AlBP₂ (space group P3m1), ε = +1.5% along [11̄00], all other strain components zero by PBE0-1/3 → calculated minimum direct energy gap 3.171 eV
ordered MgS₀.₂₅Se₀.₇₅ (space group Pm3̄m), ε = +1.6% along [110], all other strain components zero by HSE06 → calculated band gap Eg 2.7 eV
KRbAg2O4 (space group Amm2), at 5 GPa by PBEsol → average electronic part of the relative permittivity 4.691, mean long-wavelength refractive index 2.166
CSiSn (space group Imm2) by rMS-RPBEl → DOS within ~0.2 eV of EF 0.202 states/eV per atom
Cd₄MnSeTe₄ (space group R3m) by HSE12s (remark: not the ground state) → largest local magnetic moment (spin contribution) 4.737 μ_B
rhombohedral tungsten disulfide by HSE06+D3 → atomic volume 18 Å^3/atom [expt.: volume 17.74 Å³/atom (diffraction)]
CuGe₂La₂Pd (space group P6̄m2), ε_[11̄00] = +2.4%, uniaxial by optB88-vdW → calculated band gap Eg 0.0 eV
CsRb₂Se₄Ta (space group I4̄2m) by HSE06 → calculated minimum direct energy gap 2.937 eV
AsCdPd₅ (space group P4/mmm) by PBEsol+SOC (remark: doubtful: it includes the strain energy of another functional's geometry) → formation energy from the elements -0.4 eV/atom
F₈MgNbO₂V (space group Cm), ε_[100] = +2.4%, uniaxial by DD-PBE0 → calculated minimum direct energy gap 7.659 eV
TaAs (tantalum arsenide) (space group I4₁md), [001]–[110] shear strain: +3% by MACE-MPA-0 (machine-learned potential) → E_strain 6.714 meV/atom, shearing stress 4.088 GPa
geikielite (magnesium titanate), ε_[0001] = -1.5%, uniaxial by PBEsol → lowest zone-center optical phonon frequency (negative if imaginary) 227.5 1/cm, Tr(κL)/3 at 300 K 12.19 W m⁻¹ K⁻¹, in-plane (⊥ c) lattice thermal conductivity at 300 K 12.59 W m⁻¹ K⁻¹, κL along the c axis at 300 K 11.41 W m⁻¹ K⁻¹, mean phonon thermal conductivity κph at 300 K, excluding phonon-isotope scattering 12.31 W m⁻¹ K⁻¹ [expt.: unstrained MgTiO3 (R-3): thermal conductivity 6.7 W/(m K) (ceramic, 298 K, 1.7% porosity)]
AgInMg₂Se₄ (space group I4̄2m), under 4 GPa pressure by PBEsol → atomic volume 25 Å^3/atom
GeSiTi₂Zr₂ (space group P4mm), under biaxial strain of +2% in the (001) plane by HSE06 → lowest zone-center optical phonon frequency (negative if imaginary) 126.6 1/cm
BaSi₂ (barium disilicide) (space group P6/mmm), ε = +1% along [112̄0], all other strain components zero by LDA → DOS within ~0.2 eV of EF 0.570 states/eV per atom, mean Fermi velocity ⟨vF⟩ 5.463 10⁵ m/s, E_strain 0.509 meV/atom, uniaxial tensile stress (negative in compression) 0.499 GPa
Na₃VO₄ (sodium orthovanadate) (space group P4̄3m) by mBEEF → calculated band gap Eg 4.3 eV
AlCW₄ (space group I422) by HSE06 → atomic volume 13 Å^3/atom
BaO₈PbTi₃ (space group Cm) by SevenNet-l3i5 (machine-learned potential) → formation energy from the elements -2.8 eV/atom
Cd2Zn3S2Se3 (space group R3m), -1% biaxial strain in the (11-20) plane by PET-OMAD-S (machine-learned potential) → atomic volume 23 Å^3/atom
Ga₂Li₂SSe₃ (space group C2) by WC (remark: doubtful: it includes the strain energy of another functional's geometry) → formation energy from the elements -0.9 eV/atom
corundum-type indium oxide (space group R3̄c), ε_biax = +1.5% in the (112̄0) plane, all other strains zero by DD-RSH-CAM+SOC → calculated band gap Eg 3.5 eV [expt.: unstrained In2O3 (corundum type, R-3c): band gap 3.0 eV (approximate)]
AlBGa₃P₅ (space group R3m) by TASK → calculated band gap Eg 1.3 eV
Mg2HgI6 (space group C2/m) by rVV10 (remark: doubtful) → hole effective mass (harmonic mean over directions) 1.697 m0
ZrSnTe4 (space group I-4) by r²SCAN → lowest zone-center optical phonon frequency (negative if imaginary) 32.00 1/cm